Calculated properties

According to r2SCAN, with independent particles, Ti3GaC (Cmcm) (gap: HSE06) has a thickness giving an optical density (OD) of 3 at a wavelength of 193 nm of 43 nm, a n (film, λ = 193 nm) of 1.85 and an optical constant k of the film at 193 nm of 2.45.
According to DFT (r2SCAN), intermetallic YHfSn (P4/nmm) has a calculated energy gap of 0.00 eV.
At the PBE0 level, Y2O4 (C2/m) shows an atomic volume of 12.8 A^3/atom. Experiment gives Y2O4 (P21/c) a volume of 17.16 Å³/atom (diffraction).
At the DFT (r2SCAN) level, the (01-15) surface of ZrNb2C2 (R-3m) shows a surface energy of 2.13 J/m2.